Computed values

| formula | space group | case | functional | remark | result | experiment |
|---|---|---|---|---|---|---|
| AlB2 | P6/mmm | (11-20) surface, 10.5 Å film | PBE | - | work function 4.6 eV | - |
| WTaN2 | Imm2 | (100) facet, t_film = 5.8 Å | PBE | - | density of states N(E) averaged over approximately EF ± 0.2 eV 0.616 states/eV per atom | - |
| MnCo2Ti | Fm-3m | (110) facet, t_film = 8.0 Å | LDA | - | total magnetic moment per atom 1.0 μ_B/atom | - |
| MgZnO2 | P4/mmm | (110) surface, 4.2 Å film | HSE06@PBE | - | EA 3.0 eV | - |
| alpha-PbF2 | Pnma | (001) facet, t_film = 15.3 Å | PBEsol | - | surface energy 0.2 J/m^2 | - |
| Te3MoO12 | P4/mmm | - | MACE-MPA-0 (machine-learned potential) | - | C44 56.55 GPa; frequency of the highest optical mode at Γ in the computed cell 841.7 cm⁻¹; Poisson's ratio from the Hill-averaged bulk and shear moduli 0.235; polycrystalline longitudinal elastic wave velocity vl 7.539 km s⁻¹; isotropic aggregate VS 4.440 km s⁻¹; Debye characteristic temperature from elastic data 608.2 K | - |
| TiCo | Pm-3m | (110) surface, 16.6 Å film | PBEsol | - | surface energy 2.0 J/m^2 | - |
| RhB | P63/mmc | - | PBE+rVV10L | - | density of states N(E) averaged over approximately EF ± 0.2 eV 0.132 states/eV per atom | - |
| PtIr | R-3m | v(Pt)[0] defect, 32 atoms per supercell | optB88-vdW | - | density of states N(E) averaged over approximately EF ± 0.4 eV 1.292 states/eV per atom | - |
| SiGe | Ama2 | - | PBEsol | - | calculated largest eigenvalue gap in the neighborhood of the Fermi level 0.357 eV; calculated highest occupied to lowest unoccupied eigenvalue gap 0.357 eV | Si0.5Ge0.5 (alloy, amorphous): optical gap 1.45 eV (film, hydrogenated a-Si,Ge:H, about 50 at.% Ge, glow discharge, Tauc plot) |
| ordered PbSe0.5S0.5 | - | two-dimensional structure | PBE | - | E_vac − E_VBM 4.5 eV | - |
| SnGe2SiO8 | Cmm2 | - | r2SCAN | - | calculated largest eigenvalue gap in the neighborhood of the Fermi level 2.664 eV; calculated highest occupied to lowest unoccupied eigenvalue gap 2.664 eV | - |
| KFeCl3 | Pnma | (001) surface, 14.2 Å film | PBEsol | - | EA 4.0 eV | - |
| In6SbAs2P3 | P31m | - | PBE | - | cell volume per atom 29 Å3/atom | - |
| tetragonal TlInSe2 | I4/mcm | (101) surface, 5.2 Å film | PBE | - | E_vac − E_VBM 4.6 eV | - |
| half-Heusler HfPdSn | F-43m | neutral Pd-on-Sn antisite, 24-atom cell, from the pure elements | PET-OMat-S (machine-learned potential) | - | E_f 1.7 eV | - |
| omega-phase Ti | - | (10-10) facet, t_film = 18.5 Å | PBE | - | work function 3.5 eV | Ti (P63/mmc): work function 4.1 eV (polycrystal, preferred literature value) |
| CdZnTe2 | P3m1 | neutral Te vacancy (next to 1 Cd and 3 Zn), 36-atom cell | HSE06@PBE | - | calculated largest eigenvalue gap in the neighborhood of the Fermi level 1.915 eV; calculated highest occupied to lowest unoccupied eigenvalue gap 1.915 eV | - |
| ordered Ta0.5Nb0.5N | P-6m2 | - | PBE | without LO-TO splitting | highest Γ-point phonon frequency 602 cm⁻¹ | - |
| PbCdSSe | R3m | (11-20) surface, 6.3 Å film | PBE | - | calculated smallest valence-to-conduction band gap at the same k-point 1.656 eV | - |
| ZnTe | - | Bi(Te) defect, 1/16 substitution | PBEsol | - | a-axis length 6.063 Å; doped-site bond distance d_avg, averaged over the 4 nearest neighbours 2.632 Å; relative change in volume per atom 0.294 % | - |
| Cd2SSe | R-3m | - | PBEsol | - | density of states N(E) averaged over approximately EF ± 0.4 eV 0.125 states/eV per atom | - |
| ZnMgHg2Cd2Te6 | C2 | - | LDA | doubtful: the gap is so narrow that the bands may be inverted | effective mass of electrons 0.03 m₀ | - |
| Sn2GeN4 | P21/m | - | PBEsol | - | E_form 0.1 eV per atom | - |
| Sb2InP3 | P-6m2 | (11-20) surface, 9.2 Å film | PET-MAD-S 1.6 (machine-learned potential) | - | surface energy 0.2 J/m^2 | - |
| VC | P-6m2 | (11-20) surface, 9.8 Å film | MACE-MPA-0 (machine-learned potential) | - | surface energy 3.1 J/m^2 | VC (Fm-3m): mean surface energy 1.35 J/m² |
| CuLaOTe | P4/nmm | - | SevenNet-l3i5 (machine-learned potential) | - | E_form -1.9 eV per atom | - |
| ordered MgSn0.5Si0.5N2 | I-4 | Ga(Sn) defect, 1/4 substitution | PET-OMat-S (machine-learned potential) | - | ΔE_sub 0.1 eV | - |
| MgO | F-43m | - | PBEsol | doubtful: it includes the strain energy of another functional's geometry | E_form -2.6 eV per atom | MgO (Fm-3m): formation enthalpy -601.7 kJ/mol (298 K, Kubaschewski thermochemical tables) |
| Mo2WS6 | Cm | two-dimensional structure, 2 monolayers | GLLB-SC | - | calculated smallest valence-to-conduction band gap at the same k-point 2.123 eV | - |
| Al2NiNb | I-4m2 | (100) facet, t_film = 3.8 Å | LDA | - | work function 3.8 eV | - |
| NbN | I41md | (110) facet, t_film = 5.1 Å | HSE06 | - | calculated smallest valence-to-conduction band gap at the same k-point 0.666 eV | - |